[r2SCAN linear response, Monte Carlo] Fe5 Li1 O8 [P4332]: Curie temperature by linear response = 932 K; vs experiment: Curie temperature 943 K
[r2SCAN linear response, Monte Carlo] Ca1 Fe10 O16 [C2221]: Curie temperature by linear response = 937 K
[r2SCAN linear response, Monte Carlo] Fe1 Mg2 O6 Re1 [R3]: Curie temperature by linear response = 659 K
[r2SCAN linear response, Monte Carlo] Fe2 O3 [C2/m]: Curie temperature by linear response = 945 K; vs experiment: Fe2 O3 (maghemite (γ)): Curie temperature 645 °C (most samples invert to hematite below this temperature)
[r2SCAN linear response, Monte Carlo] L21 Co2MnSi, transition: Curie: Curie temperature by linear response = 1220 K; vs experiment: Curie temperature 980 K (full Heusler L21, approximate)
[r2SCAN+U linear response, Monte Carlo] La4 Mn3 Ni1 O12 [P-1], transition: Curie: Curie temperature by linear response = 388 K